Simulation summary

Task: estimate the DFT-r2SCAN result for Y$_{3}$CuSnS$_{7}$ [#173].
Answer: V/N 21 Å³ per atom

Task: estimate the DFT-PBEsol result for zinc-blende MgSe (biaxial ε$_{∥}$ = +2%, (110) plane).
Answer: V/N 27 Å³ per atom

Task: estimate the r2SCAN-L result for LaYV2O8 [I-4m2].
Answer: V/N 14 Å³ per atom

Q: What does DFT-HSE06 give for HfZrAl [#6]?
A: The V/N is 21 Å³ per atom.

Task: estimate the DFT-PBEsol result for BaMgTeSe [#6].
Answer: V/N 30 Å³ per atom

Q: What does r2SCAN+D3(BJ) give for CuAgAl$_{2}$C$_{2}$O$_{2}$Cl$_{8}$ [#1]?
A: The V/N is 24 Å³ per atom.

Task: estimate the DFT-HSE06 result for CdO [#156].
Answer: V/N 16 Å³ per atom
As measured, CdO (Fm-3m) has a volume of 12.95 Å³/atom (diffraction).

Q: What does DFT-r2SCAN give for V$_{2}$Nb$_{2}$CN$_{3}$ [#99]?
A: The V/N is 10 Å³ per atom.

Q: What does r2SCAN+rVV10 give for TaVPd$_{2}$ [#99]?
A: The V/N is 15 Å³ per atom.

Task: estimate the r2SCAN+SOC result for Nb$_{4}$V$_{3}$Mo$_{2}$ [#164].
Answer: V/N 16 Å³ per atom

Q: What does B1WC give for RbI$_{2}$ [#139]?
A: The V/N is 50 Å³ per atom.

Q: What does r2SCAN+rVV10 give for LaNiSn$_{2}$Ge [#107]?
A: The V/N is 22 Å³ per atom.

Q: What does DFT-PBEsol give for SrRu$_{2}$Si$_{2}$ [#139]?
A: The V/N is 18 Å³ per atom.

Task: estimate the DFT-HSE06 result for HfZrCuIn [I4/mmm] (at 15 GPa).
Answer: V/N 17 Å³ per atom

Task: estimate the MACE-MPA-0 (machine-learned potential) result for Sr$_{2}$Cu$_{2}$TiSe$_{5}$ [#12].
Answer: V/N 23 Å³ per atom

Task: estimate the PET-OMat-S (machine-learned potential) result for Pt$_{5}$In [#189] (biaxial ε$_{∥}$ = +1.6%, (0001) plane).
Answer: V/N 17 Å³ per atom

Q: What does DFT-r2SCAN give for CsRbLiRhBr$_{6}$ [#156]?
A: The V/N is 31 Å³ per atom.

Task: estimate the DFT-r2SCAN result for L12 Fe$_{3}$Pt [#221] (biaxial ε$_{∥}$ = +1.2%, (110) plane).
Answer: V/N 13 Å³ per atom
Experimentally, unstrained Fe3Pt (Pm-3m) has a volume of 14.49 Å³/atom (diffraction).

Task: estimate the r2SCAN+SOC result for W$_{2}$P$_{3}$ [#187].
Answer: V/N 16 Å³ per atom

Q: What does DFT-r2SCAN give for Nb$_{2}$Ru$_{3}$Co [#166]?
A: The V/N is 15 Å³ per atom.

Task: estimate the mBEEF result for MgBe$_{2}$ZnSe$_{2}$S$_{2}$ [#3] (remark: doubtful: the cell isn't fully relaxed).
Answer: V/N 19 Å³ per atom

Q: What does r2SCAN+SOC give for TiAu$_{3}$ [#139]?
A: The V/N is 17 Å³ per atom.

Q: What does SCAN+rVV10 give for VPd3 [Pm-3m] (remark: not the ground state)?
A: The V/N is 14 Å³ per atom.
Experiment gives VPd3 (I4/mmm) a volume of 14.34 Å³/atom (diffraction).

Task: estimate the rVV10 result for alpha-KrF$_{2}$ (at 6 gigapascals).
Answer: V/N 15 Å³ per atom

Task: estimate the revTPSS result for Rb$_{2}$CaMgSb$_{2}$ [#115].
Answer: V/N 38 Å³ per atom

Task: estimate the rVV10 result for 1T-VS2 [P-3m1] (+1.2% uniaxial strain along [11-20]).
Answer: V/N 18 Å³ per atom

Q: What does DFT-r2SCAN give for PbCd$_{3}$Se$_{3}$Te [#25] (biaxial ε$_{∥}$ = +1.5%, (010) plane)?
A: The V/N is 33 Å³ per atom.

Q: What does PET-OMAD-S (machine-learned potential) give for Mg3Zn3S5Se [P3m1]?
A: The V/N is 21 Å³ per atom.

Task: estimate the PET-OMat-S (machine-learned potential) result for Ta$_{3}$Co [#123].
Answer: V/N 16 Å³ per atom

Task: estimate the PET-OMat-S (machine-learned potential) result for HfZr$_{5}$Ga$_{3}$N$_{3}$ [#8].
Answer: V/N 16 Å³ per atom

Task: estimate the DFT-PBEsol result for PbCd$_{2}$ZnSe$_{4}$ [#6].
Answer: V/N 28 Å³ per atom

Q: What does DFT-HSE06 give for CoSn$_{2}$ [#225] (biaxial ε$_{∥}$ = -1%, (001) plane)?
A: The V/N is 19 Å³ per atom.
As measured, unstrained CoSn2 (I4/mcm) has a volume of 18.42 Å³/atom (diffraction).